Computed values

Q: What does OFR2 give for GaCoRuTa (F-43m, cubic) (under biaxial strain of +2% in the (111) plane)?
A: The density of states within about 0.2 eV of the Fermi level is 0.381 states/eV per atom, the mean Fermi velocity is 3.275 10⁵ m/s, the spin polarisation near the Fermi level is 97.69 %, the largest spin moment on one atom is 0.949 μB, the energy relative to the unstrained cell is 13.54 meV/atom and the mean in-plane stress, positive in tension is 8.117 GPa.

Q: What does r²SCAN give for MnCrAs2 (Pmn21, orthorhombic) (+1% biaxial strain in (100), no Poisson relaxation)?
A: The density of states within about 0.2 eV of the Fermi level is 0.624 states/eV per atom, the spin polarisation near the Fermi level is -17.68 % and the largest spin moment on one atom is 2.696 μB.

Q: What does SCAN+rVV10 give for NpAl3 (Pm-3m) (+4.5% uniaxial strain along [110]) (remark: not the ground state)?
A: The density of states within about 0.2 eV of the Fermi level is 2.152 states/eV per atom, the mean Fermi velocity is 1.214 10⁵ m/s, the spin polarisation near the Fermi level is 77.50 %, the largest spin moment on one atom is 3.836 μB, the energy relative to the unstrained cell is 17.43 meV/atom and the uniaxial stress, positive in tension is 6.310 GPa.
Experimentally, unstrained NpAl3 (Pm-3m) has an ordered moment of 1.3 μB (polycrystal, for Np, neutron diffraction and 237Np Mössbauer spectroscopy).

Task: estimate the PBEsol result for Hf3ZrO8 (Cc).
Answer: hole mass (harmonic mean over directions) 1.028 m_e and energy relative to the Pm order -0.077 meV/atom

Task: estimate the PBEsol result for LaPd5Al4 (P4/mmm).
Answer: lowest optical phonon at the zone centre (negative if imaginary) 53.51 cm⁻¹

Task: estimate the PET-MAD-S 1.6 (machine-learned potential) result for SnPbTe2 (P4/mmm, tetragonal) (under biaxial strain of -2.25% in the (001) plane).
Answer: volume 32.4 Å³/atom

Task: estimate the PBEsol+SOC result for SnNiLuLi (F-43m, cubic).
Answer: electron effective mass 0.71 m_e

Task: estimate the MEAM (force field) result for Co7Ti (P-6m2, hexagonal) (under biaxial strain of +0.75% in the (0001) plane).
Answer: volume 11.5 Å³/atom

Task: estimate the LDA result for IrPb6O (P-31m, trigonal).
Answer: volume 25.3 Å³/atom

Task: estimate the rev-vdW-DF2 result for PtTe (R-3m, rhombohedral) (+2.25% [11-20]/[1-100] shear strain).
Answer: density of states within about 0.2 eV of the Fermi level 0.482 states/eV per atom, mean Fermi velocity 7.869 10⁵ m/s, energy relative to the unstrained cell 1.349 meV/atom and shear stress 0.824 GPa

Q: What does PBEsol+SOC give for cerium fluorosulfide (P4/nmm, tetragonal) (under biaxial strain of +1.5% in the (001) plane)?
A: The density of states within about 0.2 eV of the Fermi level is 2.371 states/eV per atom, the largest spin moment on one atom is 0.818 μB and the largest orbital moment on one atom, in size is 0.970 μB.

Q: What does PBEsol give for AlGa6AsSb6 (R3m, rhombohedral) (under biaxial strain of +1% in the (0001) plane)?
A: The volume is 28.3 Å³/atom.

Q: What does PET-OMat-S (machine-learned potential) give for CrV2TiN4 (R3m, rhombohedral)?
A: The bulk modulus is 263 GPa.

Q: What does r2SCAN+rVV10 give for Mo2PtSe6 (C2/m)?
A: The volume is 22.0 Å³/atom.

Q: What does PBEsol give for CuH (Fm-3m) (remark: doubtful)?
A: The Poisson's ratio (Hill average) is 0.376, the longitudinal speed of sound in a polycrystal is 5.240 km/s, the transverse speed of sound in a polycrystal is 2.337 km/s and the elastic Debye temperature is 410.2 K.

Task: estimate the N12 result for Sc4Ir2Mg (R-3m).
Answer: formation energy -0.54 eV/atom